* trigonal La3N2S in P-3m1, no. 164: PBEsol K_0 114 GPa
* tetragonal Fe4Ge in I4/m, no. 87: r²SCAN net spin moment 1.95 μ_B/atom
* orthorhombic W2TiMoSe8 in Pmm2, no. 25, Br(Se) (next to 1 Mo and 2 W), sublattice concentration 1/16: HSE12s+SOC D(E) averaged from about 0.4 eV below to about 0.4 eV above E_F 0.217 states/eV per atom
* cubic CrNi3S4 in P-43m, no. 215: PBEsol average volume per atom 16.8 Å3/atom
* tetragonal MgLa2Zn in P4/mmm, no. 123: HSE06 theoretical energy band gap 0.00 eV
* cubic NaSrAs in F-43m, no. 216, V(Sr)^×, 24-atom supercell: BEEF-vdW net spin magnetic moment per cell 2 μ_B, largest local spin magnetic moment μ_spin 0.188 μ_B
* tetragonal BaNb7O9 in P4/mmm, no. 123, Zn(Nb) (site 3 of 3), sublattice concentration 1/14: HSE06 (remark: doubtful: it includes the strain energy of another functional's geometry) substitutional energy 2.84 eV
* monoclinic CoPtSe4 in P2/m, no. 10, two-dimensional structure, 1-layer: r2SCAN+rVV10 work function Φ 5.76 eV
* Cu2GeSSe2 in Cmc21, (100) surface, 11.5 Å film: r2SCAN+rVV10 E_vac − E_CBM 4.21 eV
* chalcopyrite ZnSiAs2 in I-42d, no. 122, Ge(Si), sublattice concentration 1/8: r²SCAN substitutional energy 0.21 eV
* orthorhombic NbRhAs2 in Pnma, no. 62, (100) slab, 8.5 Å slab: mBEEF work function Φ 4.77 eV
* double perovskite Sr2CoTeO6: r²SCAN largest local spin magnetic moment μ_spin 2.634 μ_B [experiment: ordered moment = 2.15 μB (for Co, at 2.9 K, by neutron diffraction, on a powder)]
* layered Li2Ti3O7: DD-r2SCANH theoretical maximum gap around the Fermi energy 5.582 eV, theoretical HOMO-LUMO gap 5.582 eV
* orthorhombic Nb2VRu6Zn3 in Immm, no. 71: HSE06 D(E) averaged from about 0.4 eV below to about 0.4 eV above E_F 0.631 states/eV per atom, mixing energy relative to NbRu2Zn and VRu2Zn in the Fm-3m structure 3.381 meV per atom
* Pb4SSe3 in C2/m: r2SCAN-L (remark: doubtful) conduction-band effective mass 0.16 m0
* TaPt2S2Se4 in Cm, neutral S-on-Se antisite (site 3 of 4), 27-atom cell: r²SCAN D(E) averaged from about 0.4 eV below to about 0.4 eV above E_F 0.312 states/eV per atom